Calculated properties

tetragonal Mo₂Ni (I4/mcm, no. 140), with the lattice vectors of Ta₂Ni by r2SCAN (remark: without LO-TO splitting) → highest-frequency Γ mode without LO–TO splitting 294 cm^-1
tetragonal ZnSiN₂ (I4̄2d, no. 122), under biaxial strain of +2.4% in the (001) plane by PBEsol (remark: without LO-TO splitting) → highest-frequency Γ mode without LO–TO splitting 861 cm^-1
monoclinic Zr₂SSe₂Te (Cm, no. 8), [010] axis strained uniaxially by -1% by r²SCAN+D3(BJ) (remark: without LO-TO splitting) → highest-frequency Γ mode without LO–TO splitting 303 cm^-1
trigonal BaCd₂N₂ (P3̄m1, no. 164) by PBEsol (remark: without LO-TO splitting) → highest-frequency Γ mode without LO–TO splitting 358 cm^-1
rhombohedral CaB₂GeO₆ (R3̄, no. 148) by r2SCAN (remark: without LO-TO splitting) → highest-frequency Γ mode without LO–TO splitting 1233 cm^-1
Pt4Au (I4/m) by EAM (force field) (remark: without LO-TO splitting) → highest-frequency Γ mode without LO–TO splitting 138 cm^-1
tetragonal Y₂ScCu (P4mm, no. 99) by HSE06 (remark: without LO-TO splitting) → highest-frequency Γ mode without LO–TO splitting 196 cm^-1
rhombohedral ZnHfO₃ (R3c, no. 161), [11̄00] axis strained uniaxially by +1.5% by PBEsol (remark: without LO-TO splitting) → highest-frequency Γ mode without LO–TO splitting 740 cm^-1
orthorhombic V₅Pd (Cmmm, no. 65), [001] axis strained uniaxially by -1.5% by r2SCAN (remark: without LO-TO splitting) → highest-frequency Γ mode without LO–TO splitting 295 cm^-1
rhombohedral CdTl₄Sb₄Se (R3m, no. 160) by SevenNet-l3i5 (machine-learned potential) (remark: without LO-TO splitting) → highest-frequency Γ mode without LO–TO splitting 150 cm^-1
triclinic BaAg₂GeSSe₃ (P1, no. 1), [100] axis strained uniaxially by +2% by r2SCAN (remark: without LO-TO splitting) → highest-frequency Γ mode without LO–TO splitting 360 cm^-1
tetragonal AgCuPS₄ (I4̄, no. 82), under biaxial strain of -3% in the (001) plane by PBEsol (remark: without LO-TO splitting) → highest-frequency Γ mode without LO–TO splitting 522 cm^-1
BaMgW2O8 (I-4m2) by PBEsol (remark: without LO-TO splitting) → highest-frequency Γ mode without LO–TO splitting 988 cm^-1
wurtzite BeO (P63mc) by PET-OMAD-S+D3(BJ) (machine-learned potential) (remark: without LO-TO splitting) → highest-frequency Γ mode without LO–TO splitting 876 cm^-1; vs experiment: highest zone-centre phonon 1097 cm⁻¹ (bromellite, Raman)
orthorhombic ZrNi₅ (Cmmm, no. 65), with the lattice vectors of TiNi₅ by MACE-MPA-0 (machine-learned potential) (remark: without LO-TO splitting) → highest-frequency Γ mode without LO–TO splitting 284 cm^-1
tetragonal NaLiSc₂Te₄ (I4̄, no. 82), with the lattice vectors of NaLiGa₂Te₄ by r2SCAN (remark: without LO-TO splitting) → highest-frequency Γ mode without LO–TO splitting 332 cm^-1
monoclinic InSe (C2/m, no. 12) by HSE06+D3 (remark: without LO-TO splitting) → highest-frequency Γ mode without LO–TO splitting 228 cm^-1; vs experiment: InSe (gamma (layered), R3m): highest zone-centre phonon 227 cm⁻¹ (Raman)
orthorhombic SrLaNaSSe₂ (Cmcm, no. 63), with the lattice vectors of SrLaAgSSe₂ by HSE06 (remark: without LO-TO splitting) → highest-frequency Γ mode without LO–TO splitting 309 cm^-1
tetragonal Ba₂Li (I4/mcm, no. 140), with the lattice vectors of Ba₂Zn by r2SCAN (remark: without LO-TO splitting) → highest-frequency Γ mode without LO–TO splitting 247 cm^-1
trigonal GeInSbSe (P3m1, no. 156) by rVV10 (remark: without LO-TO splitting) → highest-frequency Γ mode without LO–TO splitting 235 cm^-1
trigonal LiNi₂Au₉ (P3̄m1, no. 164), with the lattice vectors of LiPd₂Au₉ by r2SCAN (remark: without LO-TO splitting) → highest-frequency Γ mode without LO–TO splitting 270 cm^-1
tetragonal ordered Si₀.₁₂₅Ge₀.₈₇₅ (P4̄m2, no. 115), [110] axis strained uniaxially by -2% by HSE06 (remark: without LO-TO splitting) → highest-frequency Γ mode without LO–TO splitting 408 cm^-1
rhombohedral NaGaSe₂ (R3̄m, no. 166) by vdW-DF-C09 (remark: without LO-TO splitting) → highest-frequency Γ mode without LO–TO splitting 237 cm^-1
tetragonal SrCu₂Te₂ (I4/mmm, no. 139), [100] axis strained uniaxially by +2.4% by PET-MAD-S 1.6+D3(BJ) (machine-learned potential) (remark: without LO-TO splitting) → highest-frequency Γ mode without LO–TO splitting 148 cm^-1
orthorhombic SrCaIr₄Ge₄ (Cmmm, no. 65), under biaxial strain of +1.5% in the (001) plane by HISS (remark: without LO-TO splitting) → highest-frequency Γ mode without LO–TO splitting 258 cm^-1
monoclinic Y₄O₄I₃Br (Cm, no. 8) by rVV10 (remark: without LO-TO splitting) → highest-frequency Γ mode without LO–TO splitting 512 cm^-1
trigonal Zr₃C₂ (P3̄m1, no. 164), under biaxial strain of -0.75% in the (112̄0) plane by HSE06 (remark: without LO-TO splitting) → highest-frequency Γ mode without LO–TO splitting 586 cm^-1
cubic PtCu₂ (Fm3̄m, no. 225), with the lattice vectors of PtAl₂ by MACE-MPA-0 (machine-learned potential) (remark: without LO-TO splitting) → highest-frequency Γ mode without LO–TO splitting 156 cm^-1
cubic K₂TiTaO₆ (Fm3̄m, no. 225) by PBEsol (remark: without LO-TO splitting) → highest-frequency Γ mode without LO–TO splitting 843 cm^-1
rhombohedral Ga₂AlIn₂N₅ (R3m, no. 160) by PET-OMat-S (machine-learned potential) (remark: without LO-TO splitting) → highest-frequency Γ mode without LO–TO splitting 753 cm^-1
PbSiGe2 (Pmm2) by r2SCAN (remark: without LO-TO splitting) → highest-frequency Γ mode without LO–TO splitting 343 cm^-1
Pb2HfOS3 (Immm) by PBEsol (remark: without LO-TO splitting) → highest-frequency Γ mode without LO–TO splitting 510 cm^-1